Calculated properties

r2SCAN+rVV10 gives LuYSb2 (space group P4/mmm) an average volume per atom of 28.6 Å3/atom.
hybrid DFT (HSE06) predicts that boron nitride (space group P6_3/mmc, #194) has an average volume per atom of 10.8 Å3/atom. In the lab, it shows a volume of 9.04 Å³/atom (diffraction).